{"compound": "HfGeVN4", "space_group": "P4122", "method": "DFT (r2SCAN)", "atomic volume [A^3/atom]": 11.0}
{"compound": "Na8CsBr", "space_group": "R3m, No. 160", "method": "optB86b-vdW", "atomic volume [A^3/atom]": 40.6}
{"compound": "4H-gallium selenide", "method": "HSE06+D3", "atomic volume [A^3/atom]": 23.6, "experimental value": "volume = 24.41 Å³/atom (diffraction)"}
{"compound": "IrSc2Ba3O9", "space_group": "Immm, No. 71", "method": "DFT (r2SCAN)", "atomic volume [A^3/atom]": 13.9}
{"compound": "IrRuLa2O7", "space_group": "Imma, No. 74", "method": "SCAN", "atomic volume [A^3/atom]": 13.0}
{"compound": "Ti2AlNi4Li5O12", "space_group": "C2, No. 5", "method": "DFT (r2SCAN)", "atomic volume [A^3/atom]": 8.6}
{"compound": "Fe3Mg2Si3N8", "space_group": "C2, No. 5", "method": "DFT (r2SCAN)", "atomic volume [A^3/atom]": 10.7}
{"compound": "Ga2Mg3Sb2TeSe2", "space_group": "Imm2, No. 44", "method": "r2SCAN+rVV10", "atomic volume [A^3/atom]": 28.6}
{"compound": "Os2Si", "space_group": "Pnma, No. 62", "method": "DFT (r2SCAN)", "atomic volume [A^3/atom]": 13.3}
{"compound": "IrBa4O6", "space_group": "R-3c, No. 167", "method": "DFT (r2SCAN)", "atomic volume [A^3/atom]": 17.4}
{"compound": "Al2TiO5 (aluminum titanate)", "space_group": "C2/c, No. 15", "method": "hybrid DFT (HSE06)", "atomic volume [A^3/atom]": 9.3}
{"compound": "SnRhSc", "space_group": "P-62m, No. 189", "method": "DFT (r2SCAN)", "atomic volume [A^3/atom]": 18.6}
{"compound": "Sc7Nd6CaTe14", "space_group": "R-3, No. 148", "method": "DFT (r2SCAN)", "atomic volume [A^3/atom]": 28.7}
{"compound": "CuLiO2", "space_group": "I41/amd, No. 141", "method": "hybrid DFT (HSE06)", "atomic volume [A^3/atom]": 8.3}
{"compound": "AgTe3", "space_group": "Im-3m, No. 229", "method": "r2SCAN+rVV10", "atomic volume [A^3/atom]": 28.0, "experimental value": "AgTe3 (R3m): volume = 28.44 Å³/atom (diffraction)"}
{"compound": "Ga2AgAsS2", "space_group": "P-4m2, No. 115", "method": "hybrid DFT (HSE06)", "atomic volume [A^3/atom]": 22.2}
{"compound": "Sc9W11Ge4Si12", "space_group": "Pm", "method": "DFT (r2SCAN)", "atomic volume [A^3/atom]": 15.9}
{"compound": "2H-LiNbSe2", "space_group": "P63/mmc", "method": "hybrid DFT (HSE06)", "atomic volume [A^3/atom]": 17.9}
{"compound": "Be4Si11H21", "space_group": "P-1, No. 2", "method": "DFT (r2SCAN)", "atomic volume [A^3/atom]": 16.4}
{"compound": "AlAgGe2As4", "space_group": "I-4, No. 82", "method": "DFT (r2SCAN)", "atomic volume [A^3/atom]": 23.5}
{"compound": "Hf2Ti2N5", "space_group": "Cmcm", "method": "DFT (r2SCAN)", "atomic volume [A^3/atom]": 10.8}
{"compound": "SnK2TeO6", "space_group": "R3, No. 146", "method": "hybrid DFT (HSE06)", "atomic volume [A^3/atom]": 15.5}
{"compound": "Ni3Sb", "space_group": "I4/mmm, No. 139", "method": "DFT (r2SCAN)", "atomic volume [A^3/atom]": 12.6, "experimental value": "Ni3Sb (Pmmn): volume = 13.02 Å³/atom (diffraction)"}
{"compound": "Nd4Na5Ge4O16F", "space_group": "I-4, No. 82", "method": "DFT (r2SCAN)", "atomic volume [A^3/atom]": 13.8}